| compound | symmetry | case | functional | remark | result | measured |
|---|---|---|---|---|---|---|
| TiMnSn$_{2}$O$_{8}$ | Immm | - | MS-B86bl | doubtful: it includes the strain energy of another functional's geometry | energy of formation -1.9 eV/atom | - |
| D03 Mn$_{3}$Si | - | -2.4% uniaxial strain along [001] | PET-OMat-S (machine-learned potential) | - | volume 11 Å³/atom | unstrained Mn3Si (Fm-3m): volume = 11.71 Å³/atom (diffraction) |
| CoNiB | Fmmm | - | DFT-LDA | - | net moment 0.1 μB/atom | - |
| Cr$_{2}$IrAu$_{5}$ | I4/mmm | - | DFT (PBEsol) | - | density of states within about 0.4 eV of the Fermi level 0.652 states/eV per atom; spin polarisation near the Fermi level 67.57 %; shear modulus (Hill average) 55.20 GPa; Young's modulus (Hill average) 150.7 GPa; highest zone-centre vibration of the computed cell 208.7 cm⁻¹; largest spin moment on one atom 3.541 μB | - |
| B$_{7}$NP$_{6}$ | I$\bar{4}$m2 | -1.2% uniaxial strain along [001] | HSE06 hybrid DFT | - | calculated smallest direct gap 1.235 eV; energy relative to the unstrained cell 1.796 meV/atom; uniaxial stress, positive in tension -4.358 GPa | - |
| CsMgAgS$_{2}$ | Cmme | +3% biaxial strain in the (010) plane | DFT (PBEsol) | - | volume 28 Å³/atom | - |
| V3FeO6 | R3 | - | BEEF-vdW | - | volume 10 Å³/atom | - |
| PbCdSe$_{2}$ | P4/nmm | - | GAM | without LO-TO splitting | top optical phonon 155 cm-1 | - |
| Hf3BN2 | Immm | - | r2SCAN meta-GGA | - | lattice constant a 3.273 Å; lattice constant b 4.606 Å; lattice constant c 9.823 Å; density 12.88 g/cm³; mean distance to the nearest neighbour 2.303 Å | - |
| L12 Mn$_{3}$Ge | - | - | PET-OMat-S (machine-learned potential) | - | lowest optical phonon at the zone centre (negative if imaginary) 199.9 cm⁻¹ | - |
| Si6GeC5 | P31m | +1.5% shear strain between [1-100] and [0001] | MACE-MPA-0 (machine-learned potential) | without LO-TO splitting | top optical phonon 703 cm-1 | - |
| KBeN | Cmce | - | r2SCAN meta-GGA | - | energy of formation -0.7 eV/atom | - |
| LaNi$_{2}$P$_{2}$ | I4/mmm | - | MACE-MPA-0 (machine-learned potential) | - | energy of formation -1.0 eV/atom | - |
| Ag$_{2}$ZnIn | Cmmm | - | DFT (PBEsol) | - | volume 17 Å³/atom | - |
| cubic WO$_{3}$ | - | +1.2% biaxial strain in the (111) plane | HSE06 hybrid DFT | - | volume 14 Å³/atom | unstrained WO3 (P21/c): volume = 13.24 Å³/atom (diffraction) |
| TiMoS$_{3}$Se | P3m1 | +1.5% uniaxial strain along [11-20] | r2SCAN+D3(BJ) | - | volume 19 Å³/atom | - |
| NbVS3Te | P3m1 | - | rVV10 | - | net moment 0.1 μB/atom | - |
| SrOs$_{2}$O$_{6}$ | P$\bar{3}$1m | +1.5% biaxial strain in the (0001) plane, other dimensions held | DFT (PBEsol) | without LO-TO splitting | top optical phonon 652 cm-1 | - |
| WCu | P63/mmc | - | r2SCAN meta-GGA | - | resistivity times mean free path, ρλ (in the basal plane) 9.193 10⁻¹⁶ Ω m²; resistivity times mean free path, ρλ (along c) 6.944 10⁻¹⁶ Ω m² | - |
| BiSnSbTe$_{4}$ | R3m | - | DD-PBE0 | - | calculated smallest direct gap 0.439 eV | - |
| TiRh$_{4}$ | I4/mmm | - | MACE-MPA-0 (machine-learned potential) | - | elastic constant C44 92.07 GPa; Poisson's ratio (Hill average) 0.334; longitudinal speed of sound in a polycrystal 5.511 km/s; transverse speed of sound in a polycrystal 2.754 km/s; elastic Debye temperature 378.4 K | - |
| NaLiTeO$_{4}$ | I$\bar{4}$ | +2.4% uniaxial strain along [110] | PET-OMAD-S (machine-learned potential) | - | energy relative to the unstrained cell 0.980 meV/atom; uniaxial stress, positive in tension 0.730 GPa | - |
| Na3Sr3AsSb2 | P-62m | on the lattice of Na3Ba3AsSb2 | PET-OMat-S (machine-learned potential) | without LO-TO splitting | top optical phonon 167 cm-1 | - |
| HfZr$_{2}$N$_{4}$ | Cm | - | DFT (PBEsol) | doubtful | static permittivity 46 | - |